Calculated properties

lead cadmium tin sulfide (PbCdSn₂S₄) (C2/m)
functional: r2SCAN meta-GGA
volume: 24.5 Å³ per atom

Mo2Sn3Pb (Fmm2)
functional: HSEsol
volume: 20.4 Å³ per atom

Cd5 S3 Se1 Te2 Zn1 (Cm)
functional: Stillinger-Weber (force field)
volume: 27.3 Å³ per atom

rock-salt NaCl (Fm-3m)
functional: PET-OMAD-S+D3(BJ) (machine-learned potential)
volume: 20.8 Å³ per atom
measured: volume 22.19 Å³/atom (diffraction)

As2 Ga4 N1 Sb1 (I4̄)
functional: HSE06 hybrid DFT
volume: 20.6 Å³ per atom

Pt-Li compound Pt₅Li (P4/mmm)
functional: rev-vdW-DF2
volume: 14.8 Å³ per atom

barium lanthanum selenide (BaLa₂Se₃) (P3̄m1)
functional: r2SCAN meta-GGA
volume: 30.7 Å³ per atom

strontium platinum tin silicide (SrPtSn₂Si) (I4mm)
functional: rev-vdW-DF2
volume: 24.3 Å³ per atom

W3MoRu2 (Cmmm)
functional: r2SCAN meta-GGA
volume: 15.2 Å³ per atom

ScMnAsO (P4/nmm), +1% biaxial strain in the (001) plane
functional: DFT (PBEsol)
volume: 13.8 Å³ per atom

B1 I3 (P6₃/m)
functional: rVV10
volume: 37.2 Å³ per atom
measured: volume 38.96 Å³/atom (diffraction)

4H-SiC (P63mc), started as P63mc
functional: Tersoff (force field)
volume: 9.8 Å³ per atom
measured: SiC (24-layer polytype, R3m): volume 10.37 Å³/atom (diffraction)

Ta-Pd compound TaPd (P4/mmm)
functional: rMS-RPBEl
volume: 15.9 Å³ per atom

Pd-Au compound Pd₅Au (P4/mmm)
functional: r2SCAN meta-GGA
volume: 15.3 Å³ per atom

ZnHfO3 (Pnma)
functional: MACE-MPA-0 (machine-learned potential)
volume: 11.6 Å³ per atom

Zr-Fe-Ni compound Zr₄FeNi (P4/mmm)
functional: r2SCAN meta-GGA
volume: 18.5 Å³ per atom

Ca-Cu-Al compound CaCuAl (P6̄2m)
functional: OFR2
volume: 19.4 Å³ per atom

wurtzite BP (P6₃mc)
functional: r2SCAN meta-GGA
volume: 11.6 Å³ per atom
measured: BP (F-43m): volume 11.77 Å³/atom (diffraction)

As1 Ga3 In1 Sb3 (Pmm2), uniaxial [100] strain of +0.75%
functional: DFT (PBEsol)
volume: 28.5 Å³ per atom

tantalum molybdenum tin phosphide (Ta₃MoSnP₃) (Amm2)
functional: DFT (PBEsol)
volume: 16.4 Å³ per atom

magnesium lead sulfide (MgPb₂S₃) (Immm)
functional: HSE06 hybrid DFT
volume: 23.6 Å³ per atom

cadmium mercury sulfide (CdHgS₂) (Pmc2₁)
functional: PET-OMAD-S (machine-learned potential)
volume: 25.0 Å³ per atom

niobium germanide (NbGe₂) (Fddd)
functional: PET-OMAD-S (machine-learned potential)
volume: 15.9 Å³ per atom

Ni-Au-In compound NiAu₂In₄ (R3̄m)
functional: r²SCAN+rVV10
volume: 21.0 Å³ per atom